Computed values

DFT (r2SCAN) gives KCaHgSb in P-43m a bulk modulus of 27 GPa.
DFT (PBEsol) gives Au1 Mn5 in P-62m a magnetic moment of 0.1 μB per atom.
DFT (LDA) gives C6H12O6Re2S2 in P-1 a hole mass (harmonic mean over directions) of 2.808 m_e.
DFT (PBEsol) predicts that CsCl-type calcium telluride has a calculated band gap of 0.0 eV. Measurements on CaTe (Fm-3m) find an optical gap of 4.1 eV.
DFT (LDA) predicts that AgCu2PSe4 in I-42m has a volume of 21 Å³ per atom.
DFT (r2SCAN) predicts that CoAgAl6 in R3m has a density of states within about 0.2 eV of the Fermi level of 0.345 states/eV per atom, a spin polarisation near the Fermi level of -5.68 % and a largest spin moment on one atom of 1.623 μB.
DFT (r2SCAN) predicts that FePt2Ga in I4/mmm (-2% uniaxial strain along [001]) has a magnetic moment of 0.9 μB per atom.
PET-OMat-S (machine-learned potential) predicts that Co9 In1 Sn2 in P4/mmm has a shear modulus (Hill average) of 43.62 GPa, a Young's modulus (Hill average) of 119.0 GPa, an elastic constant C11 of 173.8 GPa, an elastic constant C12 of 133.2 GPa, an elastic constant C13 of 132.4 GPa and an elastic constant C33 of 172.9 GPa.
GLLB-SC predicts that Ge1 S7 Sb4 in P-3m1 (biaxially strained by +0.75% in the (0001) plane) has an electron effective mass of 0.25 electron masses.
HSE12 gives Rh1 Sn2 in Cmce (+1% uniaxial deformation along [100]) (remark: doubtful: the average over energy may be far from the value at the Fermi level itself, and can even change the other way) a density of states within about 0.4 eV of the Fermi level of 0.264 states/eV per atom.
DFT (PBEsol) predicts that As1 At3 P2 Sr6 in C2/m has a volume of 35 Å³ per atom.
DFT (PBEsol) predicts that As1 Cu1 O1 Pd1 in P4/nmm has a volume of 16 Å³ per atom.
PET-OMat-S (machine-learned potential) gives Ni2 Si4 Ti1 W1 in P2/m a shear modulus (Hill average) of 74.07 GPa, a Young's modulus (Hill average) of 192.4 GPa, a Poisson's ratio (Hill average) of 0.299, a longitudinal speed of sound in a polycrystal of 6.001 km/s, a transverse speed of sound in a polycrystal of 3.215 km/s and an elastic Debye temperature of 450.4 K.
hybrid DFT (HSE06) predicts that Np1 Ru2 Si2 in I4/mmm has a volume of 17 Å³ per atom. In experiments on Np1 Ru2 Si2 (I4/mmm), the volume is 16.33 Å³/atom (diffraction).
GLLB-SC predicts that cubic tungsten trioxide (under 5 GPa pressure) has a calculated band gap of 2.2 eV. When WO3 (P21/c) at ambient pressure is measured, the band gap is 2.8 eV (approximate).
rev-vdW-DF2 predicts that Bi4 Pb4 Se5 Te5 in Pm (biaxially strained by +2.4% in the (001) plane) has an energy relative to the unstrained cell of 6.964 meV/atom and a mean in-plane stress, positive in tension of 1.485 GPa.
DFT (r2SCAN) gives P4 Sc1 Zr1 in P6/mmm a density of 4.358 g/cm³, a mean distance to the nearest neighbour of 2.536 Å, a lattice constant a of 4.064 Å, a lattice constant c of 6.928 Å and a mean distance from the P site to its 3 nearest neighbours of 2.346 Å.
DFT (r2SCAN) gives CuWS4 in P2/c (at 4 GPa) a density of states within about 0.4 eV of the Fermi level of 0.462 states/eV per atom.
SevenNet-0 (machine-learned potential) gives Au1 Ca1 Pd1 in Imma a formation energy of -0.7 eV per atom.
DFT (r2SCAN) gives Ca1 Pb2 Se1 Te2 in Immm a bulk modulus of 44 GPa.
r2SCAN+D3(BJ) gives Al2 Se5 in C2/m (under 4.5 GPa pressure) a longest distance from Al to its first shell of neighbours of 2.417 Å and a change in volume of -12.40 %.
GW (G0W0 from HSE06) gives O6 Pb2 Sn1 Ti1 in P4/mmm a calculated smallest direct gap of 3.743 eV and a median energy of the optical transitions of 7.989 eV.
DFT (r2SCAN) predicts that Ge2 Mo1 Zr2 in P4/mbm (+3% biaxial (100) strain at constant perpendicular cell length) has an energy relative to the unstrained cell of 30.95 meV/atom and a mean in-plane stress, positive in tension of 8.819 GPa.
DFT (r2SCAN) gives Al1 Hf2 in Cmcm a density of states within about 0.2 eV of the Fermi level of 0.729 states/eV per atom.
DFT (PBEsol) predicts that S2 Sn1 Sr1 in R-3m has an electron effective mass of 0.26 electron masses.
HSE06+D3(BJ) predicts that C14H18Br2N2Pd in P-1 (under 6 GPa pressure) (remark: doubtful) has a hole mass (harmonic mean over directions) of 3.640 m_e.
HSEsol gives L21 Ni2CuSn (biaxially strained by -3% in the (111) plane) a calculated band gap of 0.0 eV.
vdW-DF3-opt2 gives Y4SnGeSe2 in P2/m a volume of 25 Å³ per atom.
r2SCAN+D3(BJ) gives Al1 In2 Se2 Te1 in Cm (biaxially strained by -1% in the (001) plane) an electron effective mass of 0.18 electron masses.
vdW-DF-cx predicts that Pt2 S2 Se4 Ti1 in P-3m1 (biaxially strained by -2% in the (0001) plane) has a calculated band gap of 0.0 eV.
DFT (PBEsol) gives Ba1 Ge1 K2 S1 Se3 in P1 an electron effective mass of 0.50 electron masses.
LAK predicts that Hf1 In2 Mg1 N4 in P2/m has an electron effective mass of 0.35 electron masses.